{"compound": "RuRhCo2Al4", "space_group": "I4/mmm", "system": "+1.5% biaxial strain in the (001) plane, other dimensions held", "method": "HSE06", "calculated band gap [eV]": 0.00}
{"compound": "ordered Sn₀.₅Ge₀.₅Se₂", "space_group": "P4̄2c", "method": "MACE-MPA-0 (machine-learned potential)", "energy of formation [eV/atom]": -0.28}
{"compound": "Mo2IrCo5", "space_group": "Amm2", "system": "+0.75% shear strain between [010] and [100]", "method": "SCAN", "net moment [μB/atom]": 0.49}
{"compound": "TiSrSb₂O₈", "space_group": "C2/c", "method": "mBEEF", "calculated band gap [eV]": 2.60}
{"compound": "C₅FeO₅", "space_group": "C2/c", "system": "at p = 3 GPa", "method": "HSE06+D3", "lattice constant a [Å]": 11.09, "lattice constant b [Å]": 6.383, "lattice constant c [Å]": 8.720, "density [g/cm³]": 2.224, "mean distance to the nearest neighbour [Å]": 1.200, "shortest distance from C to its first shell of neighbours [Å]": 1.140, "experimental value": "C5FeO5 (C2/c): a = 11.71, b = 6.8, c = 9.28 Å (X-ray diffraction, on the paper's own axes)"}
{"compound": "CoPt₂Nb", "space_group": "P4/mmm", "method": "PET-OMat-S (machine-learned potential)", "shear modulus (Hill average) [GPa]": 107.5, "Young's modulus (Hill average) [GPa]": 280.5, "elastic constant C11 [GPa]": 345.0, "elastic constant C12 [GPa]": 195.7, "elastic constant C13 [GPa]": 179.2, "elastic constant C33 [GPa]": 355.4}
{"compound": "C6H12S2", "space_group": "P-1", "method": "RS-DDH+SOC", "calculated band gap [eV]": 5.02}
{"compound": "MnNi3Co3Pt", "space_group": "P4mm", "method": "PBEsol", "energy of formation [eV/atom]": -0.05}
{"compound": "InAlCu₂Y", "space_group": "I4mm", "system": "at p = 5 GPa", "method": "r2SCAN", "lattice constant a [Å]": 4.215, "lattice constant c [Å]": 10.10, "density [g/cm³]": 6.626, "mean distance to the nearest neighbour [Å]": 2.549, "mean distance from the In site to its 5 nearest neighbours [Å]": 2.542}
{"compound": "TiNb₂VN₄", "space_group": "P3m1", "method": "PBEsol", "energy of formation [eV/atom]": -1.33}
{"compound": "Ni₂PtCo₃", "space_group": "I4₁/amd", "system": "under biaxial strain of +1.2% in the (001) plane", "method": "EAM (force field)", "energy relative to the unstrained cell [meV/atom]": 1.425, "mean in-plane stress, positive in tension [GPa]": 1.621}
{"compound": "HgGeZn2Te4", "space_group": "C2/m", "method": "PET-OMAD-S (machine-learned potential)", "bulk modulus [GPa]": 56}
{"compound": "Pd₄Zr₃Si₄", "space_group": "Immm", "method": "HSE06", "calculated band gap [eV]": 0.00}
{"compound": "Ca2MgPt4Ge3", "space_group": "P-4m2", "method": "MACE-MPA-0 (machine-learned potential)", "shear modulus (Hill average) [GPa]": 21.68, "Young's modulus (Hill average) [GPa]": 60.16, "elastic constant C11 [GPa]": 111.3, "elastic constant C12 [GPa]": 58.76, "elastic constant C13 [GPa]": 91.32, "elastic constant C33 [GPa]": 138.2}
{"compound": "Rh₄AlHf₅", "space_group": "P4/mmm", "method": "r2SCAN", "volume [Å³/atom]": 17.4}
{"compound": "CdAuLaAs₂", "space_group": "P3m1", "method": "LDA (VWN)", "density of states within about 0.2 eV of the Fermi level [states/eV per atom]": 0.052}